Calculated properties

## Mn1 O6 Rb2 Se2 (#166)
PBE+U results
largest spin moment on one atom: 4.640 μB

## Al4AsN3 (P-43m)
MACE-MPA-0+D3(BJ) (machine-learned potential) results
Vickers hardness (empirical estimate): 7.508 GPa
longitudinal speed of sound in a polycrystal: 7.845 km/s
transverse speed of sound in a polycrystal: 3.664 km/s
elastic Debye temperature: 527.8 K

## CaMn2Ga2 (I4/mmm)
MACE-MPA-0 (machine-learned potential) results
energy of formation: -0.17 eV/atom

## Al1 N4 Sc2 Y1 (#1)
PET-OMat-S (machine-learned potential) results
volume: 11.9 Å³/atom

## Ag2 Ni1 Sn1 (#225)
DFT (PBE) results
density of states within about 0.2 eV of the Fermi level: 0.540 states/eV per atom
mean Fermi velocity: 5.953 10⁵ m/s

## Cd1 Hg1 Te3 Zn1 (#8)
PET-OMAD-S (machine-learned potential) results
lowest optical phonon at the zone centre (negative if imaginary): 26.70 cm⁻¹

## Ni3In4 (I4/mmm)
DFT (PBEsol) results
calculated band gap: 0.00 eV

## cubic germanium selenide
DFT (r2SCAN) results
volume: 22.2 Å³/atom
experiment: GeSe (Pnma): volume 22.91 Å³/atom (diffraction)

## Ag3CuI4 (R-3m)
GFN1-xTB (tight binding) results
mean electron mass: 0.26 m_e

## In3Ga2Al3P8 (Cm), +1.5% biaxial strain in the (001) plane
SCAN results
calculated band gap: 1.71 eV

## HfPtS4 (P2/m), -3.6% biaxial strain in the (100) plane, other dimensions held
PBE0@PBE results
calculated band gap: 1.57 eV

## NaLaTi2O6 (Amm2), on the lattice of NaLaHf2O6
MS2 results
calculated smallest direct gap: 3.228 eV

## Co1 Ti1 (#221), at 8 GPa
PET-OMat-S (machine-learned potential) results
volume: 12.6 Å³/atom

## Ge1 O4 Sr1 V1 (#62)
PBE+U results
largest spin moment on one atom: 2.700 μB

## Bi1 Ge2 V1 (#160)
DFT (PBEsol) results
density of states within about 0.2 eV of the Fermi level: 0.593 states/eV per atom
mean Fermi velocity: 3.196 10⁵ m/s
spin polarisation near the Fermi level: -9.66 %
largest spin moment on one atom: 1.709 μB

## zinc-blende indium arsenide
DFT (LDA) results
remark: without LO-TO splitting
top optical phonon: 215 cm-1
experiment: highest zone-centre phonon 217.3 cm⁻¹ (zinc blende, 300 K, Raman)

## strontium digallide (SrGa2) (#191), -0.8% uniaxial strain along [1-100]
DFT (PBEsol) results
remark: without LO-TO splitting
top optical phonon: 231 cm-1

## Cd3 Hg1 Pd3 Sn1 (#6), -1% biaxial strain in the (100) plane
DFT (PBE) results
remark: doubtful
energy relative to the unstrained cell: 2.229 meV/atom

## CdZnO2 (P3m1), -2% uniaxial strain along [0001]
SevenNet-l3i5 (machine-learned potential) results
volume: 14.6 Å³/atom

## SiP (C2/m)
DFT (LDA) results
volume: 19.1 Å³/atom
experiment: SiP (Cmc21): volume 20.64 Å³/atom (293 K, diffraction)

## L11 CoPt, spins alternating (0001) planes
DFT (PBE) results
remark: doubtful: it includes the strain energy of another functional's geometry
energy relative to the ferromagnetic start: 97.52 meV per Co atom

## face-centered cubic platinum
DFT (LDA) results
elastic constant C44: 88.85 GPa
Poisson's ratio (Hill average): 0.388
longitudinal speed of sound in a polycrystal: 4.256 km/s
transverse speed of sound in a polycrystal: 1.819 km/s
elastic Debye temperature: 249.8 K
experiment: C44 76.5 GPa (fcc), Poisson's ratio 0.377 (293 K), longitudinal speed of sound 3.96 km/s (298 K), transverse speed of sound 1.7 km/s, Debye temperature 225 K (average value)

## ordered Sn0.25Si0.25Ge0.5 (#160), +0.8% biaxial strain in the (0001) plane
DFT (LDA) results
lattice constant a: 4.120 Å
lattice constant c: 40.04 Å
density: 4.945 g/cm³
mean distance to the nearest neighbour: 2.465 Å
shortest distance from Ge to its first shell of neighbours: 2.376 Å
longest distance from Ge to its first shell of neighbours: 2.627 Å

## niobium pentoxide (Nb2O5) (#55), +1.5% biaxial strain in the (001) plane, other dimensions held
DFT (r2SCAN) results
energy relative to the unstrained cell: 2.964 meV/atom
mean in-plane stress, positive in tension: 1.873 GPa